Calculated properties

PET-OMAD-S (machine-learned potential) gives cristobalite-type NOP [I2₁2₁2₁, orthorhombic] (remark: without LO-TO splitting) a highest zone-center phonon of 1248 cm⁻¹.
rSCAN predicts that monoclinic Ba₄PPt [P2/m, monoclinic] (+1% biaxial strain in the (010) plane) has a density of states within about 0.2 eV of the Fermi level of 0.641 states/eV per atom.
PET-MAD-S 1.6 (machine-learned potential) gives HfNbTi2C4 [Cmmm] a volume of 11.1 Å³ per atom.
r2SCAN gives monoclinic Cu₂HgIn₂SSe₄ [Cm, monoclinic] a highest zone-centre vibration of the computed cell of 287.8 cm⁻¹ and an energy of mixing from Cu2HgIn2S5 and Cu2HgIn2Se5 in the Cm structure of -0.143 meV/atom.
AM05 gives tetragonal Ni₃WZn₂ [P4/mmm, tetragonal] a density of states within about 0.2 eV of the Fermi level of 0.538 states/eV per atom.
r2SCAN predicts that orthorhombic AlB₂GaSb₄ [Pmm2, orthorhombic] has a lattice constant a of 4.001 Å, a lattice constant b of 8.002 Å, a lattice constant c of 5.839 Å, a density of 5.377 g/cm³, a mean distance to the nearest neighbour of 2.422 Å and a shortest distance from Sb to its first shell of neighbours of 2.360 Å.
r²SCAN+D3(BJ) predicts that HgSbP [Cm] (-1.6% uniaxial strain along [010]) has a density of states within about 0.2 eV of the Fermi level of 0.050 states/eV per atom, an energy relative to the unstrained cell of 1.305 meV/atom and a uniaxial stress, positive in tension of -0.989 GPa.
HISS predicts that NiAgCu2 [I-4m2] has a volume of 12.9 Å³ per atom.
r2SCAN gives LaGaSi2 [P-3m1] a density of 5.079 g/cm³, a mean distance to the nearest neighbour of 2.634 Å, a lattice constant a of 4.189 Å, a lattice constant c of 11.40 Å and a mean distance from the Ga site to its 4 nearest neighbours of 2.500 Å.
PBEsol predicts that orthorhombic Be₄CdS₂Se₃ [Imm2, orthorhombic] has an electron effective mass of 0.44 electron masses.
PBEsol predicts that tetragonal AlAuNi₂ [P4/mmm, tetragonal] has a formation energy of -0.41 eV per atom.
r²SCANh gives orthorhombic Li₃NbO₉Ta₂ [Cmmm, orthorhombic] a calculated smallest direct gap of 3.663 eV.
PBEsol gives ScZrZn2 [Amm2] a lowest optical phonon at the zone centre (negative if imaginary) of 120.0 cm⁻¹.
PBEsol+D3 predicts that tetragonal CaMgSe₂ [P4/mmm, tetragonal] has a formation energy of -1.63 eV per atom.
CAM-B3LYP gives magnesium monoxide (+2% uniaxial strain along [001]) a calculated smallest direct gap of 9.793 eV. Experimentally, unstrained MgO (Fm-3m) has a band gap of 7.8 eV.
LDA predicts that BaAuZn2Si [I4mm] has a formation energy of -0.41 eV per atom.